Computed values

- hexagonal tungsten(IV) sulfide (WS2) [P63/mmc], isolated sheet, 2 layers: DFT-LDA valence band maximum below the vacuum level 5.50 eV; vs experiment: WS2 (R3m): ionisation energy = 5.74 eV (film, 1 layer)
- scheelite-type INaO4, (0 0 1)-oriented surface, 11.4 Å film: PET-OMat-S (machine-learned potential) surface energy per unit area 0.15 J m-2
- tetragonal caesium superoxide [I4/mmm], (1 0 0)-oriented surface, 8.9 Å film: r2SCAN meta-GGA density of states N(E) averaged over approximately E_F ± 0.2 eV 2.166 states/eV per atom
- defect chalcopyrite Al2CdTe4, neutral Te-on-Al antisite defect (TeAl) (site 1 of 2), 35-atom cell, from the pure elements: PET-OMat-S (machine-learned potential) formation energy E_f 2.62 eV
- triclinic S4Se2Sn3 [P-1]: PBEsol+D3 calculated band gap E_g 0.77 eV
- trigonal Au6Cs4S5 [P31m], neutral vacant Cs site (VCs) (13-fold site), 30-atom cell: r²SCAN+D3(BJ) net spin magnetisation per cell 1 μB, maximum spin magnetic moment on a single atom 0.133 μB
- monoclinic Ge3Ir4Ni4Si5 [Pm]: DFT (PBEsol) lattice parameter along the a axis 5.936 Å, cell length b 3.444 Å, length of lattice vector c 10.61 Å, ρ 10.42 g/cm³, mean nearest-neighbour (NN) spacing 2.354 Å, angle between the a and c axes of the conventional cell 90.05 °
- trigonal As2Ga3Sb [P3m1], Ge substitutional on Sb (GeSb) (site 2 of 2), 1 in 6: r2SCAN meta-GGA ΔE_sub 0.35 eV
- tetragonal AuCsO [I4/mmm]: SevenNet-l3i5 (machine-learned potential) heat of formation -0.85 eV/atom
- monoclinic GeI3Na [P21/m], isolated sheet, 2 layers: PBE0@PBE calculated band gap E_g 4.12 eV
- LiSc2Pt [Fm-3m], (110) surface, 9.2 Å film: DFT (PBEsol) density of states N(E) averaged over approximately E_F ± 0.2 eV 1.019 states/eV per atom
- hexagonal NbTe4W [P-6m2], neutral W-on-Nb antisite defect (WNb), 24-atom cell: rev-vdW-DF2 mean outward relaxation of the nearest neighbours around the defect -0.054 Å, largest atomic shift in the host crystal 0.129 Å
- orthorhombic Bi4O4SeTe [Cmmm]: DFT (PBEsol) ρ 9.627 g/cm³, mean nearest-neighbour (NN) spacing 2.526 Å, mean separation ⟨d⟩ between selenium and its 20 closest neighbors 3.586 Å, mean separation ⟨d⟩ between tellurium and its 20 closest neighbors 3.587 Å
- trigonal C2SiTi [P3m1], neutral vacant Ti site (VTi) (site 2 of 4), 48-atom cell: DFT (PBE) mean outward relaxation of the nearest neighbours around the defect 0.187 Å, largest atomic shift in the host crystal 0.247 Å
- orthorhombic Al4Bi2O9 [Pbam], neutral vacant O site (VO) (site 3 of 4), 30-atom cell: AM05 calculated maximum gap around the Fermi energy 1.555 eV, calculated electronic gap between occupied and empty levels 1.555 eV
- trigonal HfMoN2 [P3m1], Zr substitutional on Hf (ZrHf), 1 in 9: DFT (PBEsol) lattice parameter along the a axis 2.976 Å, length of lattice vector c 5.503 Å, mean dopant–neighbour distance over the 6 closest atoms 2.275 Å, relative change in volume per atom 0.186 %
- PdNiSi2 [Pmn21], (010) surface, 5.4 Å film: DFT (PBEsol) surface energy per unit area 1.94 J m-2
- monoclinic BiGe2SbTe5 [Cm], (0 1 0)-oriented surface, 12.1 Å film: DFT (PBEsol) valence band maximum below the vacuum level 4.59 eV
- SnGe2SeTe2 [P3m1], neutral Sn-on-Ge antisite (6-fold site), 24-atom cell: DFT (PBE) mean outward relaxation of the nearest neighbours around the defect 0.076 Å, largest atomic shift in the host crystal 0.102 Å
- CsCl [Pm-3m], (110) surface, 11.2 Å film: PET-OMat-S (machine-learned potential) surface energy per unit area 0.14 J m-2
- monoclinic GeO8Si3 [P2/m], Ga substitutional on Si (GaSi) (site 2 of 2), 1 in 12: r2SCAN meta-GGA ΔE_sub 4.40 eV
- monoclinic N5Ti3Zr2 [C2/m], (0 0 1)-oriented surface, 19.5 Å film: DFT (PBEsol) surface energy per unit area 2.16 J m-2
- tetragonal NbRu2Ti [P4/mmm], (1 1 0)-oriented surface, 6.6 Å film: r2SCAN meta-GGA E_vac − E_F 4.58 eV
- wurtzite aluminium arsenide, (10-10)-oriented surface, 6.9 Å film: HSE06@PBE calculated minimum direct band gap 2.425 eV; vs experiment: bulk AlAs (zinc blende, F-43m): smallest direct gap = 3.03 eV (300 K)